Simulation summary

DFT (LDA) predicts that alpha-Ti [P63/mmc] (+1.5% uniaxial strain along [1-100], other dimensions held) (remark: doubtful) has a mean magnitude of the group velocity on the Fermi surface of 2.533 10⁵ m/s.

PBE+D3 predicts that 21R-silicon carbide [R3m] (ε_biax = +1.5% in the (11-20) plane) has an average volume per atom of 10.8 Å³/atom. Experimentally, unstrained SiC (P3m1) has a volume of 10.34 Å³/atom (diffraction).

DFT (LDA) predicts that ordered In0.5Sc0.5N [P3m1] (P3m1 ordered phase, 25% dissimilar pairs) has a calculated VBM–CBM gap of 1.17 eV.

MACE-MPA-0 (machine-learned potential) predicts that Mg4As2Te [P4/mmm] has an average volume per atom of 25.3 Å³/atom.

DFT (LDA) predicts that SiSeI2 [C2/m] (remark: doubtful: it includes the strain energy of another functional's geometry) has an E_form of -0.21 eV atom⁻¹.

DFT-PBEsol gives B1 tantalum monocarbide a density of states within about 0.2 eV of the Fermi energy of 0.312 states/eV per atom, a mean magnitude of the group velocity on the Fermi surface of 9.634 10⁵ m/s, a Voigt–Reuss–Hill shear modulus of 229.1 GPa, a Hill Young's modulus E_H of 563.0 GPa, a C11 of 775.4 GPa and a C12 of 131.6 GPa. When TaC (Fm-3m) is measured, the shear modulus is 220 GPa (B1, 300 K), the Young's modulus is 560 GPa, the C11 is 595 GPa (B1, single crystal, ultrasonics) and the C12 is 150 GPa (B1, single crystal, neutron data).

DFT-PBEsol predicts that a two-dimensional crystal of NbMoS4 (lattice fixed to that of NbMoSe4) has a vacuum work function of 6.15 eV.

r²SCAN+D3(BJ) predicts that Cd2ZnCl6 [P-3m1] has an average volume per atom of 23.4 Å³/atom.

HSE06@PBE gives rhombohedral sodium niobium oxide [R3c] (uniaxial strain ε = +1.5% along [0001]) a calculated VBM–CBM gap of 4.77 eV. As measured, unstrained NaNbO3 (Pbcm) has a band gap of 3.4 eV (photoconductivity).

PET-OMat-S (machine-learned potential) gives ZrAgGe [I4/mmm] a B_0 of 108 GPa.

PBE+D3(BJ) predicts that BiIn2GaSe6 [R3] (shear strain of +3.6% between the [11-20] and [0001] directions) (remark: doubtful) has a hole effective mass m_h* harmonically averaged over directions of 0.566 m_0.

DFT-PBEsol predicts that a two-dimensional crystal of HfSSe (+3.2% uniaxial strain along the shortest lattice vector, other dimensions fixed) has a hole effective mass m_h* harmonically averaged over directions of 0.195 m_0, a strain energy of 8.863 meV/atom and a uniaxial stress (tension positive) of 2.299 N/m.

PBE+U predicts that Ca3Co2Si4O14 [Cm] has a maximum local spin moment of 3.070 μB.

DFT-PBE predicts that PbFe2SnO6 [P4/mmm] has a DOS spin polarization near E_F of 2.90 % and a maximum local spin moment of 2.824 μB.

MACE-MPA-0 (machine-learned potential) predicts that MnFeCo3Ni3 [P4mm] has an E_form of -0.05 eV atom⁻¹.

PET-OMAD-S (machine-learned potential) predicts that NbVO5 [Pmn21] has an average volume per atom of 13.0 Å³/atom.

DFT-r2SCAN gives Si3C [P3m1] (ε_biax = +1.6% in the (0001) plane) a calculated VBM–CBM gap of 0.00 eV.

SevenNet-l3i5 (machine-learned potential) predicts that RbPF6 (rubidium hexafluorophosphate) [R-3] (remark: without LO-TO splitting) has a highest phonon wavenumber at q = 0 (without LO–TO splitting) of 776 cm⁻¹.

DFT-PBE gives a sheet of HfTiS4 (+2% biaxial strain in its plane) a VBM depth below vacuum of 6.29 eV.

rigid-ion Morse (force field) gives ZrSiO4 [I41/amd] (-1.5% uniaxial strain along [110]) a strain energy of 1.575 meV/atom and a tension-positive uniaxial stress of -3.048 GPa.

HSE06@PBE gives ordered CdS0.5Se0.5 [R3m] (shear strain of +5.4% between the [11-20] and [0001] directions) a calculated VBM–CBM gap of 1.35 eV.

DFT-r2SCAN gives NbZrCrN3 [I4mm] (remark: not the ground state; doubtful: differences from other cells or methods may come from unequal k-meshes, smearings or other settings) a maximum local spin moment of 2.568 μB.

DFT-PBE predicts that ordered PbS0.6Te0.4 [R-3m] (ε_biax = -1.6% in the (0001) plane) has an average volume per atom of 29.7 Å³/atom.

rigid-ion Morse (force field) gives MgMnO2 [P3m1] a C44 of 18.86 GPa.